[PBEsol] ordered Na₀.₇₅Li₀.₂₅S (P3m1), +2% equibiaxial strain in (0001): calculated energy gap = 1.23 eV
[WC] boron monoarsenide (BAs), nanosheet: calculated energy gap = 0.88 eV
[PBE] CuAu-I ordered In₀.₅Ga₀.₅As (P4̄m2), uniaxial [110] strain of -1.5%: calculated energy gap = 0.00 eV; vs experiment: In0.5Ga0.5As (alloy): band gap 0.8 eV (polycrystal, 100 K, direct, n = 5e16 to 2.5e18 cm-3, photoconductivity)
[HSEsol] Y₂SnSiO₇ (Cm): calculated energy gap = 5.44 eV
[PBEsol] Co₂Ag₂AlAs (cobalt silver aluminum arsenide) (P3m1), uniaxial [0001] strain of +4.5%: calculated energy gap = 0.00 eV
[HSE06@PBE] Ba₂OTe (P3m1), at 4.5 GPa: calculated energy gap = 1.58 eV; vs experiment: Ba2OTe (P4/nmm) at ambient pressure: optical gap 3.0 eV (approximate value)
[GLLB-SC] double perovskite barium magnesium tungstate (Fm3̄m): calculated energy gap = 5.04 eV
[r²SCAN+rVV10] SbTaCl₈ (P2): calculated energy gap = 2.19 eV
[r²SCANh] GaInO₃ (gallium indium oxide) (R3): calculated energy gap = 3.14 eV; vs experiment: GaInO3 (β-Ga2O3 type, C2/m): band gap 3.3 eV (approximate)
[HSEsol] Cs2NaSbCl6 double perovskite (Fm-3m): calculated energy gap = 3.84 eV
[PBE] Hf₄CN₂ (I4̄m2), -2.25% [110] uniaxial strain, lateral dimensions fixed: calculated energy gap = 0.00 eV
[LDA] Sb₂Se₂Te (R3̄m), +3% (0001) biaxial strain, out-of-plane dimension fixed (remark: doubtful: the gap is so narrow that the bands may be crossed or inverted): calculated energy gap = 0.07 eV
[SCAN] TaHfN (tantalum hafnium nitride) (P31m): calculated energy gap = 0.00 eV
[PBEsol] Lu₂RuCoC₂ (lutetium ruthenium cobalt carbide) (Pmmm): calculated energy gap = 0.00 eV
[PBE+SOC] rock-salt baria (Fm3̄m), at 4 GPa: calculated energy gap = 1.91 eV; vs experiment: BaO (cubic, Fm-3m) at ambient pressure: band gap 3.8 eV (300 K)
[PBE0] BT2 (BaTi₂O₅) (C2), -2.4% equibiaxial strain in (100): calculated energy gap = 4.21 eV; vs experiment: unstrained BaTi2O5 (C2): band gap 3.4 eV (single crystal, optical absorption edge)
[PBE+D3(BJ)] SnSi4C5 (I-4): calculated energy gap = 1.64 eV
[r2SCAN] gallium monophosphide (GaP) (R3̄m), -0.75% equibiaxial strain in (0001): calculated energy gap = 0.95 eV; vs experiment: unstrained GaP (phase not stated): band gap 2.26 eV (indirect, approximate)
[LDA] AgTlSTe (P1): calculated energy gap = 0.00 eV
[PBEsol] WFeCu₂Sb₂ (tungsten iron copper antimonide) (P4mm): calculated energy gap = 0.00 eV
[WC] thallium bismuth disulfide (TlBiS₂) (R3̄m), +0.75% equibiaxial strain in (0001) (remark: doubtful: the gap is so narrow that the bands may be crossed or inverted): calculated energy gap = 0.03 eV; vs experiment: unstrained TlBiS2 (R-3m): band gap 0.4 eV
[PBEsol] Na₃SbAs₂Cl₂ (Fmm2), at 1.5 GPa: calculated energy gap = 0.00 eV
[r2SCAN] MgCd7S6Se2 (P3m1): calculated energy gap = 1.28 eV
[HSE06] Rb₄PtPdF₁₂ (rubidium platinum palladium fluoride) (R3̄m), -2.4% equibiaxial strain in (0001): calculated energy gap = 3.56 eV